Within r2SCAN+rVV10, neutral interstitial manganese in HgMnO₃ (mercury manganese oxide) (R3̄, #148) (30 atoms per supercell) (remark: doubtful: the moment doesn't fit the electron count, so bands are partly filled on this k-mesh) is found to have a theoretical largest eigenvalue gap in the neighborhood of the Fermi level of 0.403 eV and a theoretical energy gap between occupied and unoccupied states of 0.000 eV.
A nitrogen-for-oxygen substitution (3-fold site) in Rb₂H₂SeO₂Cl₄ (Cmc2₁, #36) (1 of 8 replaced) was studied in r2SCANh (remark: doubtful: the cell's symmetry or starting geometry may have kept it from a lower structure), where its theoretical largest eigenvalue gap in the neighborhood of the Fermi level equals 3.069 eV, its theoretical energy gap between occupied and unoccupied states equals 0.579 eV and its highest spin moment of any atom equals 0.198 Bohr magnetons.
Ga4Al2BP7 (R3m) was studied in LDA, where its theoretical largest eigenvalue gap in the neighborhood of the Fermi level equals 0.715 eV and its theoretical energy gap between occupied and unoccupied states equals 0.715 eV.
Within HSE06, Tl₃CO₃F (P6₃/m, #176) is found to have a theoretical largest eigenvalue gap in the neighborhood of the Fermi level of 3.585 eV and a theoretical energy gap between occupied and unoccupied states of 3.585 eV.
Within HSE06, a neutral vacancy on the oxygen sublattice (site 2 of 4) in ordered Hf₀.₅Ti₀.₅GeO₄ (Imm2, #44) (24 atoms per supercell) is found to have a theoretical largest eigenvalue gap in the neighborhood of the Fermi level of 1.991 eV and a theoretical energy gap between occupied and unoccupied states of 1.991 eV.
N substituting for O (site 2 of 2) in LaSi2TaO8 (I-4) (1 in 32) was studied in r2SCAN (remark: doubtful: the cells may differ in a second way, such as a distortion that only some of them made, so their differences needn't come from the stated change), where its theoretical largest eigenvalue gap in the neighborhood of the Fermi level equals 1.590 eV and its theoretical energy gap between occupied and unoccupied states equals 1.590 eV.
InGa5Al2N8 (P-4m2) was studied in HSE06, where its theoretical largest eigenvalue gap in the neighborhood of the Fermi level equals 3.099 eV and its theoretical energy gap between occupied and unoccupied states equals 3.099 eV.
A tin-for-bismuth substitution in SrBi₂S₄ (strontium bismuth sulfide) (R3̄m, #166) (1 of 8 replaced) was studied in r2SCAN+D3(BJ), where its theoretical largest eigenvalue gap in the neighborhood of the Fermi level equals 0.518 eV and its theoretical energy gap between occupied and unoccupied states equals 0.227 eV.
CN5H4Cl (Cc) was studied in HSE06, where its theoretical largest eigenvalue gap in the neighborhood of the Fermi level equals 5.216 eV and its theoretical energy gap between occupied and unoccupied states equals 5.216 eV.
Within BLYP, a magnesium-for-aluminum substitution in InGa₃Al₂P₆ (indium gallium aluminum phosphide) (C222, #21) (1 of 4 replaced) is found to have a theoretical largest eigenvalue gap in the neighborhood of the Fermi level of 1.544 eV and a theoretical energy gap between occupied and unoccupied states of 0.000 eV.
Experiment gives LaGaO3 (Pnma) a band gap of 4.4 eV. Within B3PW91, orthorhombic LaGaO3 (Pnma) is found to have a theoretical largest eigenvalue gap in the neighborhood of the Fermi level of 5.715 eV and a theoretical energy gap between occupied and unoccupied states of 5.715 eV.
Sn4GeSe5 (I4) was studied in PBEsol, where its theoretical largest eigenvalue gap in the neighborhood of the Fermi level equals 0.261 eV and its theoretical energy gap between occupied and unoccupied states equals 0.261 eV.
A phosphorus-for-bismuth substitution in Na₂Li₂CaBi₂ intermetallic (R3̄m, #166) (1 of 8 replaced) was studied in DSH, where its theoretical largest eigenvalue gap in the neighborhood of the Fermi level equals 1.060 eV and its theoretical energy gap between occupied and unoccupied states equals 1.060 eV.
Within HSE12, a ruthenium-for-silicon substitution in SiN₂ (Pa3̄, #205) (Ru doping level: 6.25%) is found to have a theoretical largest eigenvalue gap in the neighborhood of the Fermi level of 3.239 eV, a theoretical energy gap between occupied and unoccupied states of 2.266 eV, a net spin magnetisation per cell of 2 Bohr magnetons and a highest spin moment of any atom of 1.616 Bohr magnetons.
A neutral H interstitial in K2PdTe2 (C2/m) (35-atom cell) was studied in PBEsol, where its theoretical largest eigenvalue gap in the neighborhood of the Fermi level equals 0.262 eV and its theoretical energy gap between occupied and unoccupied states equals 0.000 eV.
Within B3LYP, a neutral Se-on-Ga antisite in YGaSe2 (R-3m) (28-atom cell) is found to have a theoretical largest eigenvalue gap in the neighborhood of the Fermi level of 0.809 eV, a theoretical energy gap between occupied and unoccupied states of 0.559 eV, a net spin magnetisation per cell of 2.998 Bohr magnetons and a highest spin moment of any atom of 1.298 Bohr magnetons.
F substituting for O (site 3 of 4) in Be2La2O5 (C2/c) (1 in 20) was studied in HSE06, where its theoretical largest eigenvalue gap in the neighborhood of the Fermi level equals 5.439 eV and its theoretical energy gap between occupied and unoccupied states equals 0.000 eV.
Cs₃ReO₅ (cesium rhenium oxide) (Cmcm, #63) was studied in N12, where its theoretical largest eigenvalue gap in the neighborhood of the Fermi level equals 2.758 eV and its theoretical energy gap between occupied and unoccupied states equals 2.758 eV.
Within SOGGA, neutral antisite phosphorus on the gallium sublattice (site 2 of 3) in Ga₅AlP₆ (gallium aluminum phosphide) (P4̄m2, #115) (48 atoms per supercell) is found to have a theoretical largest eigenvalue gap in the neighborhood of the Fermi level of 0.410 eV and a theoretical energy gap between occupied and unoccupied states of 0.000 eV.
Within PBEsol, a neutral P vacancy in Ba2AuP (R-3m) (28-atom cell) (remark: doubtful) is found to have a theoretical largest eigenvalue gap in the neighborhood of the Fermi level of 0.323 eV.
Bi substituting for Se (site 1 of 2) in a sheet of Zr3S2Se4 (1 in 12) was studied in LDA, where its theoretical largest eigenvalue gap in the neighborhood of the Fermi level equals 0.232 eV and its theoretical energy gap between occupied and unoccupied states equals 0.000 eV.
An aluminum-for-thallium substitution (site 1 of 2) in TlInBr₃ (thallium indium bromide) (R3, #146) (1 of 6 replaced) was studied in DD-r2SCANH, where its theoretical largest eigenvalue gap in the neighborhood of the Fermi level equals 2.882 eV and its theoretical energy gap between occupied and unoccupied states equals 2.882 eV.
Within HSE06+D3(BJ), TiSnS₄ (titanium tin sulfide) (P3̄m1, #164) is found to have a theoretical largest eigenvalue gap in the neighborhood of the Fermi level of 0.924 eV and a theoretical energy gap between occupied and unoccupied states of 0.924 eV.
Within DD-RSH-CAM, a neutral vacancy on the selenium sublattice in ordered Cd₀.₅Zn₀.₅S₀.₇₅Se₀.₂₅ (P2, #3) (32 atoms per supercell) (remark: doubtful: the k-mesh, or the interpolation on it, may be too coarse) is found to have a theoretical largest eigenvalue gap in the neighborhood of the Fermi level of 2.760 eV and a theoretical energy gap between occupied and unoccupied states of 2.760 eV.